{"formula": "V2Fe", "sg": "P-3m1", "case": "at 7.5 GPa", "xc": "HSE06", "volume per atom [Å^3/atom]": 11.4}
{"formula": "La2YScO6", "sg": "R3", "xc": "HISS", "remark": "doubtful", "electron band mass [m₀]": 0.70}
{"formula": "CdI2-type SiS2", "sg": "P-3m1", "case": "-1% uniaxial strain along [11-20]", "xc": "BEEF-vdW", "strain energy per atom [meV atom⁻¹]": 1.172, "uniaxial normal stress (compression negative) [GPa]": -1.836}
{"formula": "CoNi2Ga", "sg": "P4/mmm", "case": "-3% uniaxial strain along [001], other dimensions held", "xc": "PBEsol", "net spin moment [μ_B/atom]": 0.46}
{"formula": "CaZnO2", "sg": "P3121", "xc": "HSE06", "calculated min. direct gap [eV]": 4.019}
{"formula": "Al4NAs3", "sg": "Amm2", "case": "+3% biaxial strain in the (010) plane", "xc": "r2SCAN+rVV10", "remark": "doubtful: the average over energy may be far from the value at the Fermi level itself, and can even change the other way", "D(E) averaged from about 0.2 eV below to about 0.2 eV above EF [states/eV per atom]": 0.082}
{"formula": "CuPSe", "sg": "Pmn21", "xc": "PBEsol", "θD from the mean sound velocity [K]": 268.1}
{"formula": "chalcopyrite BeSiN2", "sg": "I-42d", "case": "+0.75% biaxial strain in the (100) plane", "xc": "PBEsol", "volume per atom [Å^3/atom]": 8.4, "experiment": "unstrained BeSiN2 (Pna21): volume = 8.36 Å³/atom (diffraction)"}
{"formula": "La3Y3Zn3Mg2Al", "sg": "Imm2", "xc": "HSEsol", "calculated band gap [eV]": 0.00}
{"formula": "ZrPbPtS6", "sg": "P3m1", "xc": "LDA", "calculated band gap [eV]": 0.24}
{"formula": "SrN3Cl", "sg": "P2_1/m", "xc": "vdW-DF-cx", "calculated band gap [eV]": 4.07}
{"formula": "AgNiZn2", "sg": "P4/mmm", "case": "on the lattice of RhNiZn2", "xc": "r2SCAN", "net spin moment [μ_B/atom]": 0.00}
{"formula": "Sr2NiAgSi6", "sg": "Amm2", "xc": "optB86b-vdW", "remark": "doubtful: it includes the strain energy of another functional's geometry", "heat of formation [eV/atom]": -0.36}
{"formula": "SrCaLi", "sg": "P4/nmm", "xc": "r2SCAN+D3(BJ)", "heat of formation [eV/atom]": 0.04}
{"formula": "NbAu", "sg": "P2_1/m", "xc": "PET-OMAD-S (machine-learned potential)", "bulk modulus B [GPa]": 172}
{"formula": "ordered Cd0.2Zn0.8Se0.2Te0.8", "sg": "Imm2", "xc": "r2SCAN+D3(BJ)", "remark": "doubtful: it includes the strain energy of another functional's geometry", "heat of formation [eV/atom]": -0.58}
{"formula": "CaNiSn2Ge", "sg": "I4mm", "xc": "HISS", "volume per atom [Å^3/atom]": 21.4}
{"formula": "MgZn2S3", "sg": "I-4m2", "xc": "mBJ", "calculated band gap [eV]": 4.05}
{"formula": "CsSnH", "sg": "P21/m", "xc": "HSE06", "density ρ [g/cm3]": 4.043, "average nearest-neighbour interatomic distance [Å]": 2.195, "cell length a [Å]": 5.964, "b-axis lattice constant [Å]": 4.736, "length of lattice vector c [Å]": 7.889, "β angle of the conventional unit cell [degrees]": 111.4}
{"formula": "NbAgNi4", "sg": "F-43m", "xc": "r2SCAN", "D(E) averaged from about 0.2 eV below to about 0.2 eV above EF [states/eV per atom]": 0.643, "modulus of rigidity (Hill average) [GPa]": 99.39, "aggregate Young's modulus Y (VRH) [GPa]": 258.4, "C11 [GPa]": 325.1, "C12 [GPa]": 160.1, "C44 [GPa]": 112.6}
{"formula": "GaB2N2P", "sg": "P3m1", "xc": "rVV10", "volume per atom [Å^3/atom]": 11.1}
{"formula": "InGa5P3Sb3", "sg": "P3m1", "case": "-2% biaxial strain in the (11-20) plane", "xc": "r2SCAN", "remark": "without LO-TO splitting", "top zone-centre optical mode [1/cm]": 370}
{"formula": "ordered Sn0.4Si0.4Ge0.2", "sg": "R3m", "xc": "r2SCAN", "heat of formation [eV/atom]": 0.12}
{"formula": "Al6NP2As3", "sg": "P3m1", "xc": "PBEsol", "bulk modulus B [GPa]": 85}
{"formula": "Mg4STe3", "sg": "Cm", "case": "-2% biaxial strain in the (001) plane", "xc": "PBEsol", "static k value": 7.9}
{"formula": "Nb4Ni", "sg": "Fmmm", "xc": "PBEsol", "volume per atom [Å^3/atom]": 16.1}
{"formula": "InAl3SbAs3", "sg": "P3m1", "case": "+1.5% biaxial strain in the (10-10) plane", "xc": "LDA", "calculated band gap [eV]": 0.27}
{"formula": "TlSiS3", "sg": "P-31m", "case": "+1.5% biaxial strain in the (0001) plane", "xc": "vdW-DF3-opt1", "volume per atom [Å^3/atom]": 22.8}
{"formula": "KAuO2", "sg": "Cmcm", "case": "-1.5% biaxial strain in the (001) plane", "xc": "PBEsol", "volume per atom [Å^3/atom]": 18.7, "experiment": "unstrained KAuO2 (Pmmm): volume = 15.75 Å³/atom (diffraction)"}
{"formula": "BeCdSeTe", "sg": "Pmm2", "case": "+1.5% uniaxial strain along [001], other dimensions held", "xc": "PBEsol", "strain energy per atom [meV atom⁻¹]": 1.432, "uniaxial normal stress (compression negative) [GPa]": 1.263}
{"formula": "YCo2Ge2", "sg": "I4/mmm", "case": "-3% biaxial strain in the (001) plane", "xc": "MACE-MPA-0 (machine-learned potential)", "lowest zone-centre optic mode frequency (negative when imaginary) [1/cm]": 104.7}
{"formula": "ordered Hf0.5Zr0.5C", "sg": "Pmmn", "xc": "PBEsol", "λ": 0.174, "electron mean free path λ (300 K) [nm]": 22.20}